{"formula": "tetragonal GeS₂", "sg": "P4₂/nmc", "case": "atomically thin sheet, thickness 1 layer", "xc": "DFT (LDA)", "ionisation energy [eV]": 5.36}
{"formula": "hexagonal Co₃Ir", "sg": "P6̄m2", "xc": "revPBE", "density of electronic states g(E) within roughly 0.4 eV on either side of the Fermi level [states/eV per atom]": 1.127, "spin polarization near the Fermi level [%]": -27.36, "maximum site-projected spin moment [μ_B]": 1.794}
{"formula": "Sn2SSe2Te", "sg": "Pm", "case": "sheet, 1 layer", "xc": "rev-vdW-DF2", "remark": "doubtful", "work function Φ [eV]": 5.55}
{"formula": "NaBH4", "sg": "P42/nmc", "xc": "DFT-PBEsol", "theoretical largest energy gap near the Fermi level [eV]": 6.004, "theoretical ε(lowest unoccupied) − ε(highest occupied) [eV]": 6.004}
{"formula": "FePt", "case": "(110)-cut slab, ≈11-Å-thick layer, film plane {100} in the underlying cubic frame, outermost Fe exchanged for Si", "xc": "DFT-PBEsol", "theoretical band gap E_g [eV]": 0.00}
{"formula": "cubic NbV", "sg": "Pm3̄m", "expt.": "NbV (alloy, Im-3m): Poisson's ratio 0.381 (Hill average of constants from in-situ neutron diffraction)", "xc": "DFT-PBEsol", "Poisson's ratio (Voigt–Reuss–Hill average)": 0.449}
{"formula": "t-Se", "expt.": "a = 4.35, c = 4.96 Å (A8)", "xc": "DFT-PBEsol", "unit-cell edge length a [Å]": 4.035, "c [Å]": 5.129}
{"formula": "IrO2", "sg": "P42/mnm", "xc": "DFT-PBE", "density of electronic states g(E) within roughly 0.4 eV on either side of the Fermi level [states/eV per atom]": 0.467}
{"formula": "La2O2Bi2SeS3", "case": "sheet", "xc": "DFT-PBE", "remark": "doubtful: the cell and its end members may not have kept one structure", "E_mix (reference: LaOBiS₂ and LaOBiSe₂ sheets of the same type) [meV/atom]": 14.43}
{"formula": "tetragonal KLiTe", "sg": "P4/nmm", "case": "neutral Li(Te) center, +1.5% biaxial strain in the (001) plane, 24-atom supercell", "xc": "PBEsol+D3", "total spin magnetic moment of the cell [μ_B]": 1, "maximum site-projected spin moment [μ_B]": 0.038}
{"formula": "monoclinic AsB₂N", "sg": "Cm", "case": "(010) surface, d_slab = 8.4 Å", "xc": "DFT-PBEsol", "remark": "doubtful: it includes the strain energy of another functional's geometry", "γ_surf [J/m2]": -0.26}
{"formula": "orthorhombic CoGe₆Ni₂", "sg": "Immm", "xc": "DFT (LDA)", "remark": "doubtful: it includes the strain energy of another functional's geometry", "enthalpy of formation [eV per atom]": -0.23}
{"formula": "cubic CuNi₂Zn", "sg": "Fm3̄m", "case": "(110) surface, d_slab = 8.0 Å", "xc": "DFT-PBEsol", "γ_surf [J/m2]": 1.96}
{"formula": "rhombohedral Al₂NP", "sg": "R3m", "case": "Ge(P) center, 25% Ge substitution", "xc": "DFT-PBE", "theoretical ε(lowest unoccupied) − ε(highest occupied) [eV]": 0.000}
{"formula": "trigonal ordered ZnSe₀.₅Te₀.₅", "sg": "P3m1", "expt.": "ZnSe0.5Te0.5 (alloy, F-43m): band gap 2.12 eV", "xc": "DFT-HSE06", "theoretical largest energy gap near the Fermi level [eV]": 1.485, "theoretical ε(lowest unoccupied) − ε(highest occupied) [eV]": 1.485}
{"formula": "cubic FeMnPdSi", "sg": "F4̄3m", "xc": "DFT-PBEsol", "frequency of the lowest Γ-point optical mode (negative values denote imaginary frequencies) [1/cm]": 213.5}